Calculated properties

cubic perovskite KMgF3 [#221] (-0.5% biaxial strain in the (110) plane) was studied in SevenNet-l3i5+D3(BJ) (machine-learned potential), where its mean atomic volume equals 12.9 Å³ per atom. Measurements on unstrained KMgF3 (Pm-3m) find a volume of 12.67 Å³/atom (diffraction).
PtNi3GeSi [P3m1] was studied in DFT (PBEsol), where its mean atomic volume equals 12.5 Å³ per atom.
Within optB88-vdW, Ba2TiSnO6 [#123] (+0.8% biaxial strain in the (001) plane) is found to have a mean atomic volume of 13.8 Å³ per atom.
Within PET-OMAD-S (machine-learned potential), ScInGaAlN4 [#1] (P1 order with 56% unlike pairs) is found to have a mean atomic volume of 12.8 Å³ per atom.
As2Te3 [#12] was studied in PBE+D4, where its mean atomic volume equals 28.1 Å³ per atom. In experiments on it, the volume is 28.25 Å³/atom (diffraction).
Within PET-OMat-S (machine-learned potential), cubic GaAs is found to have a mean atomic volume of 23.8 Å³ per atom. When GaAs (F-43m) is measured, the volume is 22.59 Å³/atom (diffraction).
Within MACE-MPA-0+D3(BJ) (machine-learned potential), Pb3ZrTi2O9 [#8] is found to have a mean atomic volume of 13.5 Å³ per atom.
PdCu3InBi [P-6m2] was studied in PET-MAD-S 1.6 (machine-learned potential), where its mean atomic volume equals 17.0 Å³ per atom.
Within DFT (PBEsol), Hg2STe [P3m1] (-0.5% biaxial strain in the (0001) plane) is found to have a mean atomic volume of 29.8 Å³ per atom.
Within MACE-MPA-0 (machine-learned potential), Bi2O2Se [#139] is found to have a mean atomic volume of 19.1 Å³ per atom. As measured, it has a volume of 18.49 Å³/atom (diffraction).
SbGaN2 [P3m1] was studied in PET-OMat-S (machine-learned potential), where its mean atomic volume equals 17.2 Å³ per atom.
Within PBE+D3(BJ), VPt2Se4Te2 [#12] (+1.6% uniaxial strain along [010]) is found to have a mean atomic volume of 21.7 Å³ per atom.